Calculated properties

Compound & Symmetry & System & Method & Remark & Result & experiment \\
\hline
In2Al4N3P3 & P3m1 & - & mBEEF & - & calculated E_LUMO − E_HOMO 0.000 eV & - \\
ordered Si₀.₅Ge₀.₅ & R3 & neutral Ge antisite on the Si site (Ge(Si)) (next to 4 Ge), simulation box of 32 atoms & HSE06 & - & calculated E_LUMO − E_HOMO 0.000 eV & - \\
Sb₄Te₃ & R-3m & Mn incorporated on the Sb sublattice (Mn(Sb)) (site 4 of 4), 3.12% Mn-doped & r2SCAN+rVV10 & doubtful: the moment doesn't fit the electron count, so bands are partly filled on this k-mesh & calculated E_LUMO − E_HOMO 0.000 eV & - \\
Na₅NpO₆ & C2/m & Cl incorporated on the O sublattice (Cl(O)) (site 1 of 2), 1 in every 18 substituted & HSE06 & - & calculated E_LUMO − E_HOMO 2.745 eV; total magnetic moment per cell 1 Bohr magnetons; maximum site-projected spin moment 1.244 Bohr magnetons & - \\
Cd₄S₅TeZn₂ & P1 & Sb incorporated on the S sublattice (Sb(S)) (site 5 of 5), 1 in every 10 substituted & B3LYP & - & calculated E_LUMO − E_HOMO 0.000 eV & - \\
ordered CuInS₁.₅Te₀.₅ & C2 & - & TPSS & - & calculated E_LUMO − E_HOMO 0.132 eV & - \\
tetradymite-type Sb2SeTe2 & R-3m & - & LDA & - & calculated E_LUMO − E_HOMO 0.044 eV; calculated maximum bandgap in the neighbourhood of the Fermi energy 0.221 eV & band gap = 0.34 eV (296 K, optical transmission) \\
As₆Ga₆InSb & Cm & neutral Ga vacancy (V(Ga)) (site 3 of 6), simulation box of 42 atoms & HSEsol & - & calculated E_LUMO − E_HOMO 0.000 eV & - \\
TiSe5 & Cmcm & Te substituting for Se (3-fold site), 5% Te & HSE12s & doubtful: the k-points may have missed a band edge, or a crossing of bands & calculated E_LUMO − E_HOMO 0.046 eV & - \\
wurtzite-derived Mg₂N₃P & - & Cd incorporated on the P sublattice (Cd(P)), 25% Cd-doped & DD-r2SCANH & doubtful: the k-mesh, or the interpolation on it, may be too coarse & calculated E_LUMO − E_HOMO 0.224 eV & - \\
AsCuSr & P6₃/mmc & Pb incorporated on the Cu sublattice (Pb(Cu)), 1 in every 8 substituted & LDA & - & calculated E_LUMO − E_HOMO 0.000 eV & - \\
24R-SiC & R3m & Pd substituting for Si (site 6 of 8), 12.5% Pd & HSE06 & - & calculated E_LUMO − E_HOMO 0.000 eV; maximum site-projected spin moment 0.016 Bohr magnetons & - \\
In4Al4As5Sb3 & Cm & neutral Sb vacancy (next to 1 Al and 3 In), 32-atom cell & TASK & - & calculated E_LUMO − E_HOMO 0.000 eV & - \\
Sn3GeS3Se5 & Pm & Ga substituting for Sn (next to 2 S and 4 Se), 1 in 6 & r2SCAN+D3(BJ) & - & calculated E_LUMO − E_HOMO 0.000 eV & - \\
β-CdO₄U & - & neutral O vacancy (V(O)) (3-fold site), simulation box of 24 atoms & HSE06 & - & calculated E_LUMO − E_HOMO 1.418 eV; total magnetic moment per cell 2 Bohr magnetons; maximum site-projected spin moment 0.821 Bohr magnetons & - \\
Bi₂LaLi₂Na & C2/m & Ca incorporated on the Na sublattice (Ca(Na)), 1 in every 4 substituted & PBEsol & - & calculated E_LUMO − E_HOMO 0.000 eV & - \\
brownmillerite-type Al₂Ca₂O₅ & - & Y incorporated on the Ca sublattice (Y(Ca)), 1 in every 8 substituted & LDA & doubtful: the run may have ended in a false, metastable or unconverged electronic or spin state & calculated E_LUMO − E_HOMO 0.000 eV & - \\
InGaZnO4 & R3m & Mn substituting for In, 1 in 7 & r2SCAN50 & - & calculated E_LUMO − E_HOMO 6.226 eV; total magnetic moment per cell 4 Bohr magnetons; maximum site-projected spin moment 3.700 Bohr magnetons & - \\
chalcopyrite As₂CdSn & - & Sb incorporated on the Sn sublattice (Sb(Sn)), 1 in every 8 substituted & HSE06 & - & calculated E_LUMO − E_HOMO 0.000 eV & - \\
CoCs₃H₆ & Fm-3m & neutral Cs vacancy (V(Cs)) (6-fold site), simulation box of 30 atoms & HSE06 & - & calculated E_LUMO − E_HOMO 1.927 eV; total magnetic moment per cell 1 Bohr magnetons; maximum site-projected spin moment 1.165 Bohr magnetons & - \\
ordered Zr₀.₅Ti₀.₅I₂ & - & neutral I vacancy (V(I)) (site 2 of 4) in a sheet, simulation box of 36 atoms & r2SCAN+D3(BJ)-ATM & - & calculated E_LUMO − E_HOMO 0.500 eV & - \\
Sc2Se3 & R-3 & Sn substituting for Sc (site 3 of 3), 1 in 16 & LDA & - & calculated E_LUMO − E_HOMO 0.000 eV & - \\
ordered Ga₀.₈₇₅Al₀.₁₂₅As₀.₂₅Sb₀.₇₅ & Cm & neutral O at an interstitial site (Oᵢ), simulation box of 32 atoms & vdW-DF & doubtful: the result may owe much to the strain of another method's geometry & calculated E_LUMO − E_HOMO 0.168 eV & - \\
BIn₂P₃ & I-4m2 & - & PBEsol & - & calculated E_LUMO − E_HOMO 0.187 eV & - \\